DFT results

GGA-PBE predicts that Hf4MnPb2 (I4/mcm, no. 140) has a lattice parameter a of 10.96 Å and a unit-cell edge length c of 5.454 Å.
PET-OMAD-S+D3(BJ) (machine-learned potential) predicts that In3GaTe2Se2 (P3m1, no. 156) (ε_biax = +1.5% in the (0001) plane) has a strain energy E_s of 3.056 meV atom⁻¹ and a mean in-plane stress (negative in compression) of 1.088 GPa.
revPBE predicts that α′-Ag3In (Pm-3m, no. 221) has a cell volume per atom of 19.6 Å3/atom. Experimentally, Ag3In (Pm-3m) has a volume of 17.79 Å³/atom (diffraction).
PET-OMat-S+D3(BJ) (machine-learned potential) predicts that a free-standing 2D crystal of HfNI (isotropic in-plane strain of +2%) has a strain energy E_s of 10.74 meV atom⁻¹ and an average in-plane stress (tensile positive) of 4.181 N/m.
revPBE gives Ag3Au3Sn2 (R3m, no. 160) a DOS within ~0.2 eV of E_F of 0.271 states/eV per atom.
PW91 predicts that a sheet of MoTaS4 has a calculated energy band gap of 0.00 eV.
PET-OMAD-S (machine-learned potential) predicts that Nb4RuAlC2 (P-3m1, no. 164) has a cell volume per atom of 13.9 Å3/atom.
GW (G₀W₀@PBE) predicts that cinnabar (HgS) (ε_biax = -1.5% in the (10-10) plane) has a calculated lowest direct band-gap energy E_dir of 1.933 eV. When unstrained HgS (P3121) is measured, the band gap is 2.0 eV (red form).